{"compound": "Cs2InPBr6", "space_group": "P4/mmm, #123", "method": "SevenNet-l3i5 (machine-learned potential)", "volume [Å³/atom]": 34.8}
{"compound": "CaMn2Si4O12", "space_group": "C2, #5", "method": "MACE-MPA-0 (machine-learned potential)", "volume [Å³/atom]": 11.7}
{"compound": "jervisite (NaScSi2O6)", "measured": "volume 11.38 Å³/atom (298 K, diffraction)", "method": "DFT-PBEsol", "volume [Å³/atom]": 11.5}
{"compound": "Hf2Ru3N5", "space_group": "I4/mmm, #139", "method": "DFT-PBEsol", "volume [Å³/atom]": 10.3}
{"compound": "BeZnO2", "space_group": "P3m1, #156", "method": "MACE-MPA-0 (machine-learned potential)", "volume [Å³/atom]": 9.6}
{"compound": "Li4Mg", "space_group": "C2/m, #12", "system": "under biaxial strain of +1.5% in the (001) plane", "method": "rev-vdW-DF2", "volume [Å³/atom]": 21.0}
{"compound": "MgLiSn", "space_group": "F-43m", "system": "+2% uniaxial strain along [111]", "method": "DFT (LDA)", "volume [Å³/atom]": 21.2}
{"compound": "Ti2Rh5Cu2Al5", "space_group": "P4mm, #99", "method": "SevenNet-l3i5 (machine-learned potential)", "volume [Å³/atom]": 13.9}
{"compound": "HfZr", "space_group": "P-6m2", "system": "at 3 GPa", "method": "PET-OMat-S (machine-learned potential)", "volume [Å³/atom]": 22.2}
{"compound": "ordered Ga0.5Al0.5N", "space_group": "P3m1, #156", "system": "ordered P3m1 structure with 50% unlike-atom pairs", "method": "PET-OMAD-S+D3(BJ) (machine-learned potential)", "volume [Å³/atom]": 10.7}
{"compound": "ordered Hf0.75Zr0.25O2", "space_group": "P-4m2, #115", "system": "under biaxial strain of -2% in the (001) plane", "method": "PET-OMat-S (machine-learned potential)", "volume [Å³/atom]": 11.0}
{"compound": "NaAgF2", "space_group": "P3m1, #156", "method": "DFT-r2SCAN", "volume [Å³/atom]": 13.2}
{"compound": "ordered InP0.2As0.8", "space_group": "R3m, #160", "method": "PET-MAD-S 1.6 (machine-learned potential)", "volume [Å³/atom]": 27.9}
{"compound": "Tl2Al5", "space_group": "C2/m, #12", "method": "PET-OMAD-S (machine-learned potential)", "volume [Å³/atom]": 20.7}
{"compound": "Nb3W2Mo", "space_group": "P3m1, #156", "system": "-1.6% uniaxial strain parallel to [11-20]", "method": "PET-OMat-S (machine-learned potential)", "volume [Å³/atom]": 17.0}
{"compound": "Mg3HgSTe3", "space_group": "Pmm2, #25", "method": "PET-OMat-S (machine-learned potential)", "volume [Å³/atom]": 32.2}
{"compound": "ordered Ga0.5Al0.5P", "space_group": "R3m, #160", "method": "DFT (LDA)", "volume [Å³/atom]": 20.1}
{"compound": "Ti3TaCo12", "space_group": "R-3m", "system": "+1.2% biaxial strain in the (0001) plane", "method": "DFT (LDA)", "volume [Å³/atom]": 10.9}
{"compound": "Rb2SrSnIBr5", "space_group": "Pmmm", "method": "DFT (LDA)", "volume [Å³/atom]": 39.0}
{"compound": "Bi2IrCoO6", "space_group": "P4mm, #99", "method": "MACE-MPA-0 (machine-learned potential)", "remark": "doubtful: it relaxed to a cell whose proportions differ from the given one's by over 8%", "volume [Å³/atom]": 14.1}
{"compound": "Nb4VN5", "space_group": "I4/mmm, #139", "system": "under biaxial strain of +2% in the (100) plane", "method": "DFT-PBEsol", "volume [Å³/atom]": 10.4}
{"compound": "LuIn3", "space_group": "Pm-3m, #221", "measured": "volume 23.59 Å³/atom (diffraction)", "method": "PW91", "volume [Å³/atom]": 24.5}
{"compound": "ordered LaAl1.5In0.5", "space_group": "Pmm2, #25", "system": "under biaxial strain of +1% in the (001) plane", "method": "PET-OMAD-S (machine-learned potential)", "volume [Å³/atom]": 24.5}
{"compound": "WTeO6", "space_group": "P4/mmm", "method": "MACE-MPA-0 (machine-learned potential)", "volume [Å³/atom]": 14.2}